crystal & space group & case & functional & remark & result & lab value \\
\hline
tetragonal LaOCl & P4/nmm & on the r2SCAN structure & an optimally tuned hybrid with spin-orbit coupling & - & calculated smallest direct gap 6.27 eV & - \\
trigonal Se & P3_221, No. 154 & - & HSE06 & - & high-frequency dielectric constant 5.34 & electronic permittivity = 8 (in the basal plane, 298 K, crystalline) \\
spinel CdFe2O4 & Fd-3m & - & RPBE & - & cell length a 8.879 angstrom & a = 8.7 Å (spinel) \\
trigonal Ge3O11Pb5 & P3, No. 143 & - & r2SCAN & - & stiffness matrix element C44 20.1 GPa; stiffness matrix element C66 21.5 GPa & C44 = 22.3 GPa (298 K, ultrasonic), C66 = 21.3 GPa (298 K, ultrasonic pulse superposition) \\
Ca2N & R-3m & - & PBE0, Reuss's bound, as under hydrostatic pressure & - & K0 34 GPa & bulk modulus = 45 GPa (synchrotron powder XRD in a diamond-anvil cell at room temperature) \\
alpha-IrV & Cmmm, No. 65 & - & vdW-DF2 & - & ΔHf -0.53 eV atom⁻¹ & - \\
antiperovskite CMgNi3 & - & - & r²SCAN+D4 & - & cell length a 3.774 angstrom & a = 3.812 Å (cubic anti-perovskite) \\
orthorhombic AsCr & Pnma, No. 62 & - & revPBE & - & shear modulus of a randomly oriented polycrystal 62.5 GPa; tensile modulus (isotropic) 148 GPa; aggregate Poisson's ratio 0.184; stiffness matrix element C11 141 GPa; stiffness matrix element C12 51.5 GPa; stiffness matrix element C13 48.0 GPa & - \\
CGeV2 MAX phase & - & - & revTPSS & - & magnetic moment 0.00 μB/atom & - \\
hexagonal Au2Nb & P6/mmm, No. 191 & - & LDA & - & mean atomic volume 16.5 A^3/atom & volume = 16.69 Å³/atom (diffraction) \\
hexagonal CCr2Ga & P6_3/mmc, No. 194 & - & B3LYP & - & ΔHf 0.04 eV atom⁻¹ & - \\
KTaO3 & Pm-3m & - & MS2 & - & mean atomic volume 12.7 A^3/atom & volume = 12.69 Å³/atom (298 K, diffraction) \\
monoclinic B3Ca4O10Pr & Cm, No. 8 & - & r²SCAN0 & - & high-frequency dielectric constant 2.82 & - \\
anosovite-type N5Ta3 & - & - & HSE06 & - & calculated smallest direct gap 2.49 eV & - \\
cubic As3Ir & Im-3, No. 204 & - & PBE & - & cell length a 8.584 angstrom & a = 8.469 Å (skutterudite, 298 K) \\
orthorhombic GdO3Sc & Pnma, No. 62 & - & vdW-DF3-opt2 & - & local spin moment on Gd 6.79 μ_B & - \\
LiI & Fm-3m & on the r2SCAN+rVV10 structure & r²SCAN+rVV10 with independent particles and r²SCAN+rVV10's gap & - & high-frequency dielectric constant 4.19 & electronic permittivity = 3.8 \\
(NH4)6Sb4(SO4)3F12 & P3 & - & revPBE & it relaxed far from the starting structure & cell length a 20.335 angstrom; c-axis lattice parameter 7.246 angstrom & a = 16.993, c = 7.514 Å (trigonal, single crystal, 153 K, X-ray diffraction) \\
cubic FeS2 & - & - & r²SCAN+D3 & - & K0 162 GPa & bulk modulus = 143 GPa (pyrite, from single-crystal elastic constants) \\
millerite (NiS) & - & - & vdW-DF-cx & - & local spin moment on Ni 0.00 μ_B & NiS (nickel arsenide structure, P63/mmc): ordered moment = 1.7 μB (for Ni, low-temperature antiferromagnetic phase) \\
AlB2-type VB2 & P6/mmm & - & MS2 & - & ΔHf -0.71 eV atom⁻¹ & formation enthalpy = -48.7 kcal/mol (298 K) \\
Ba3V4O13 & C2/c & - & PBEsol & - & cell length a 15.774 angstrom; lattice constant b 8.808 angstrom; c-axis lattice parameter 10.196 angstrom; unit cell parameter beta 110.36 deg & a = 16.107, b = 8.949, c = 10.171 Å (powder XRD, on the paper's own axes) \\
Cs2MgSn3Se8 & P212121 & - & rev-vdW-DF2 & - & cell length a 7.932 angstrom; lattice constant b 12.628 angstrom; c-axis lattice parameter 18.621 angstrom & a = 7.905, b = 12.766, c = 18.474 Å (293 K, diffraction, on the paper's own axes) \\
ZrSiS & P4/nmm & - & PBE+D3 & - & K0 140 GPa & bulk modulus = 141 GPa (tetragonal PbFCl-type, high-pressure synchrotron XRD) \\